DFT results

MgLaPd$_{2}$Ge$_{2}$, film with its surfaces parallel to the (10$\bar{1}$0) planes, around 8 Å in thickness, indices relative to the ordered structure's axes
functional: DFT-PBEsol
lattice parameter a: 4.329 Å
lattice constant b: 7.007 Å
nearest-neighbor distance averaged over all atoms: 2.604 Å
vertical distance between the top and bottom atoms: 6.098 Å

Cu$_{3}$Si$_{2}$ [No. 166], neutral Cu vacancy defect (v$_{Cu}$) (next to 6 Cu and 6 Si), 35 atoms/cell
functional: DFT-HSE06
density of electronic states g(E) within roughly 0.4 eV on either side of the Fermi level: 0.255 states/eV per atom

Fe$_{3}$Co$_{2}$Pd [No. 123]
functional: EAM (force field)
remark: doubtful: it relaxed to a cell whose proportions differ from the given one's by over 8%
average volume per atom: 11.9 Å3/atom

skippenite (Bi2Se2Te) [R-3m], Ge substituting for Se, 1 in 14
functional: r2SCAN+D3(BJ)
lattice parameter a: 4.236 Å
unit-cell edge length c: 29.48 Å
⟨d⟩ from the doped site to its 3 NNs: 2.870 Å
relative change in volume per atom: -1.593 %

Ga$_{5}$AlP$_{2}$As$_{4}$ [No. 25], neutral As-on-Ga antisite defect (As$_{Ga}$) (site 4 of 5), 24 atoms per supercell, pure elements as reference
functional: DFT-HSE06
remark: doubtful: it includes the strain energy of another functional's geometry
ΔE$_{f}$: 2.70 eV

Hf$_{5}$ZrN$_{4}$O$_{6}$ [No. 8], neutral Hf vacancy defect (v$_{Hf}$) (site 3 of 5), 32 atoms/cell
functional: DFT-HSE06
calculated widest band gap in the vicinity of the Fermi level: 2.660 eV
calculated electronic gap between occupied and empty levels: 0.870 eV
M$_{tot}$ per cell: 4 μB
maximum local spin moment: 1.164 μB

SnGeSi$_{2}$O$_{8}$ [No. 81], neutral Sn-on-Si antisite defect (Sn$_{Si}$), 24 atoms per supercell, pure elements as reference
functional: DFT-PBEsol
ΔE$_{f}$: 4.76 eV

Fe$_{4}$Al$_{3}$Si (110) [No. 123], 9.9 Å thin film
functional: DFT (LDA)
electron work function: 4.76 eV

Ba$_{2}$ScTaO$_{6}$ [No. 123]
functional: HISS
calculated electronic band gap: 3.22 eV
experiment: Ba2ScTaO6 (Fm-3m): band gap = 4.66 eV (powder, diffuse reflectance)

Sn$_{3}$Ge$_{2}$S$_{2}$Se$_{8}$ [No. 164], substitutional P on the S site (P$_{S}$), 1 out of 6
functional: r2SCAN+D3(BJ)
density of electronic states g(E) within roughly 0.4 eV on either side of the Fermi level: 0.312 states/eV per atom

WIr$_{5}$Al$_{4}$ [No. 123]
functional: BEEF-vdW
density of electronic states g(E) within roughly 0.2 eV on either side of the Fermi level: 0.265 states/eV per atom

HfIrCoIn [F-43m], (110) surface, 4.5 Å film
functional: DFT-PBEsol
maximum local spin moment: 0.000 μB